Simulation summary

[r2SCAN+rVV10] Sr6Sb2PS in P21/c, #14: atomic volume = 35 Å³ per atom
[r2SCAN] CrPd12In3 in P4/mmm: atomic volume = 16 Å³ per atom
[r2SCAN] Ca4SrBa in F-43m, #216: atomic volume = 51 Å³ per atom
[r2SCAN] Hf2FeNi9 in P4/mmm: atomic volume = 12 Å³ per atom
[r2SCAN+rVV10] (NH4)4(H6TeO6)2(P4O12)·2H2O in P-1, #2: atomic volume = 9 Å³ per atom; vs lab value: volume 9.59 Å³/atom (diffraction)
[r2SCAN] Zn4Ni5Mo in P4/mmm, #123: atomic volume = 12 Å³ per atom
[r2SCAN] CuRh3Y2Ge4 in P-4m2, #115: atomic volume = 17 Å³ per atom
[r2SCAN] CoMgLa2Ca in P4/mmm, #123: atomic volume = 31 Å³ per atom
[r2SCAN] Al2RuTi in F-43m, #216: atomic volume = 14 Å³ per atom
[r2SCAN] Nb5Cs3O14 in P31m, #157: atomic volume = 19 Å³ per atom
[r2SCAN] Ir2Ni3Fe2 in C2/m, #12: atomic volume = 12 Å³ per atom
[r2SCAN] Ga4Mn5V in P4/mmm, #123: atomic volume = 14 Å³ per atom
[r2SCAN] Ir4WNb3 in Pmmm, #47: atomic volume = 16 Å³ per atom
[r2SCAN+U] La2CoMnO6 (lanthanum cobalt manganite) in P21/c, #14: atomic volume = 12 Å³ per atom
[r2SCAN+rVV10] Sn2CaS5 in Pmmn, #59: atomic volume = 27 Å³ per atom
[r2SCAN] Y11Fe4Ga9 in Cmmm: atomic volume = 21 Å³ per atom